First-principles data

Hf2CN [P-3m1], (10-10) surface, 5.4 Å film by r2SCAN meta-GGA => work function φ 3.59 eV
alpha-WSi₂, (001) surface plane, 7.8 Å thick by AM05 => work function φ 4.46 eV; vs observed: WSi2 (I4/mmm): work function = 4.7 eV (approximate mid-value of reported values)
hexagonal PdCo [P6̄m2, #187], (112̄0) surface plane, 7.9 Å thick by GGA-PBEsol => work function φ 4.69 eV
1T-TaS₂ [P3̄m1, #164], isolated sheet, 1L by rev-vdW-DF2 => work function φ 5.25 eV; vs observed: TaS2 (P-3m1): work function = 5.2 eV
tetragonal Cu₂SrGe₂ [I4/mmm, #139], (100) surface plane, 8.4 Å thick by PBE+D3(BJ) => work function φ 3.92 eV
rutile-type PdF2 [P42/mnm], (001) surface, 8.7 Å film by GGA-PBE => work function φ 5.53 eV
Mn₂SbPSe₆, isolated sheet by PW91 (remark: doubtful) => work function φ 4.95 eV
orthorhombic PdTiSi₂ [Pmc2₁, #26], (110) surface plane, 8.8 Å thick by GGA-PBEsol => work function φ 4.55 eV
VWCo2Si2 [Pmc21], (010) surface, 20.4 Å film by r2SCAN meta-GGA => work function φ 4.46 eV
tetragonal ordered Sn₀.₅Si₀.₅ [I4̄m2, #119], (100) surface plane, 13.4 Å thick by GGA-PBE => work function φ 4.19 eV
orthorhombic TiZrN [Pmn2₁, #31], (100) surface plane, 6.3 Å thick by GGA-PBE => work function φ 3.03 eV
tetragonal Sn₂Zn₂Ba [P4/nmm, #129], (100) surface plane, 7.1 Å thick by GGA-PBEsol => work function φ 3.90 eV